According to r²SCAN, YPt9In2 (P4/mmm) has a 400–700 nm absorption cross section per volume of a sphere in water in the small-particle limit of 11 μm²/μm³ and a 700–1350 nm absorption cross section per volume of a sphere in water in the small-particle limit of 4.4 μm²/μm³. According to r²SCAN, W3B2 (Immm) has an ε″ (interband, 3 eV) of 18 and an ε″ (interband, 5 eV) of 13. At the HSE06 level, Sr2NpSe4 (Pbam) shows a theoretical Eg^dir of 2.31 eV. According to r²SCAN, Sr3NiGa3 (C2/m) has a maximum ρλ over the transport axes of 73.8 ×10⁻¹⁶ Ω m². According to r2SCAN+U, RbKPuF6 (P-31c) has an unsigned on-site spin magnetic moment (Pu, w/ SOC) of 3.36 Bohr magnetons and a total spin moment M_spin with spin–orbit coupling (SOC) of 3.86 μB per formula unit. At the HSE06 level, Rb2AgCrCl6 (Fm-3m) shows a theoretical electronic band gap of 2.96 eV. According to r²SCAN, Y2Pd2Ge (C2/c) has an electric field gradient Vzz at Ge of -4.20 ×10²¹ V/m², an EFG asymmetry (Ge) of 0.52, an unsigned quadrupole coupling constant (QCC) of Ge of 19.9 MHz and a frequency of the uppermost Ge NQR line of 3.25 MHz. According to r²SCAN, MgTiPt2Bi2 (I-42d) has a shortest Ti–Pt bond length of 2.68 angstrom, a shortest Pt–Bi bond length of 2.74 angstrom and a shortest Mg–Pt bond length of 2.86 angstrom. According to r2SCAN+rVV10, Ca3Bi2O (Cmcm) has an ε″ (interband, 3 eV) of 7.3 and an ε″ (interband, 5 eV) of 7.2. At the r²SCAN level, YPt2In7 (I4/mmm) shows a Fermi-level density of states g(EF) in the presence of SOC of 0.38 per eV per atom. According to r²SCAN, Na2NbReO6 (P21/c) has a DOS at the Fermi level of 0.20 per eV per atom. At the HSE06 level, rutile-type ZrO2 (P4_2/mnm) shows a theoretical Eg^dir of 5.23 eV and a theoretical band gap with SOC of 5.21 eV. In experiments on ZrO2 (monoclinic, P21/c), the smallest direct gap is 5.3 eV (electron energy loss spectroscopy). In experiments on ZrO2 (phase not stated), the band gap is 5.8 eV (indirect).